DFT results

r²SCAN gives monoclinic lanthanum yttrium hafnium nitride (La<sub>2</sub>YHfN<sub>4</sub>) in P2/m, no. 10 a ρ × λ (worst axis) of 22.1 ×10⁻¹⁶ Ω m².
r2SCAN shifted to the HSE06 gap predicts that CeHgF6 in Fm-3m has a static refractive index n(0) of 1.52, an electronic contribution to the dielectric constant of 2.32, a n(589 nm) of 1.55, a reciprocal dispersive power of 25, a direct absorption onset at α = 1 μm⁻¹ of 4.65 eV and a calculated energy difference ΔE (absorption onset minus band gap) of 0.46 eV.
Measurements on Eu5Bi3 (P63/mcm) find a volume of 36.20 Å³/atom (diffraction). r2SCAN+rVV10 gives Eu5Bi3 in P63/mcm an atomic volume of 34.5 Å³ per atom.
r2SCAN+rVV10 shifted to the HSE06 gap gives triclinic C<sub>7</sub>H<sub>14</sub>N<sub>2</sub>O<sub>4</sub> in P-1, no. 2 a n(589 nm) at 43° from the b axis of 1.52, a refractive index at 589 nm at 12° to the c axis of 1.65 and a refractive index for 589 nm light polarised at an angle of 52° to the a-axis of 1.68.